We ran PBE+U on Fe₂Lu₂O₅ in No. 55 and found that its maximum spin magnetic moment on a single atom is 3.690 μ_B. We ran mBJ on CaMnC2O6 in R-3 and found that its maximum spin magnetic moment on a single atom is 4.591 μ_B. We ran PBE+U on V₄SrCs₂O₁₂ in No. 123 and found that its maximum spin magnetic moment on a single atom is 0.000 μ_B. When CrYLiO₄ in No. 14 is calculated with r2SCAN, the maximum spin magnetic moment on a single atom is 1.860 μ_B. When MnZn4 in Im-3m (+2% uniaxial strain along [001], other dimensions held) is calculated with PBEsol (remark: not the ground state), the maximum spin magnetic moment on a single atom is 2.830 μ_B, the elastic strain energy is 1.214 meV/atom and the applied uniaxial stress (σ > 0 for tension) is 1.185 GPa. We ran PBEsol on EuPbSeTe in R3m (+1.5% biaxial strain in the (0001) plane, other dimensions held) and found that its maximum spin magnetic moment on a single atom is 6.619 μ_B, its elastic strain energy is 3.694 meV/atom and its average in-plane stress (σxx + σyy)/2 (tensile > 0) is 1.403 GPa. When Hf₂GdSiC in No. 63 is calculated with PBE+U, the maximum spin magnetic moment on a single atom is 6.930 μ_B. We ran r2SCAN on Cr₂HfSr₃O₉ in No. 12 and found that its maximum spin magnetic moment on a single atom is 2.010 μ_B. We ran HSE06 on Al₂RuLa₃O₉ in No. 65 (remark: doubtful) and found that its maximum spin magnetic moment on a single atom is 0.466 μ_B. We ran LDA on CdCl2-type NiCl₂ (P = 4.5 GPa) and found that its maximum spin magnetic moment on a single atom is 1.335 μ_B. When NiCl2 (R-3m) at ambient pressure is measured, the ordered moment is 2.11 μB (for Ni). When Ni₂Na₂Si₂O₇ in No. 40 is calculated with r2SCAN, the maximum spin magnetic moment on a single atom is 1.700 μ_B. When Na₂Sb₂Ni₂O₇ in No. 12 is calculated with PBE+U, the maximum spin magnetic moment on a single atom is 2.050 μ_B. When CuCoTi₂ in No. 123 (+2.25% [100]/[001] shear strain) is calculated with BLYP (remark: doubtful), the maximum spin magnetic moment on a single atom is 0.271 μ_B. We ran PBE+U on VScO₂F₂ in No. 15 and found that its maximum spin magnetic moment on a single atom is 1.910 μ_B. We ran PBE on CrMoSb₄ in No. 3 (-3% equibiaxial strain in (010)) and found that its maximum spin magnetic moment on a single atom is 2.577 μ_B and its average in-plane stress (σxx + σyy)/2 (tensile > 0) is -6.063 GPa. We ran HSE06 on VHfN₂F₂ in No. 6 and found that its maximum spin magnetic moment on a single atom is 0.934 μ_B.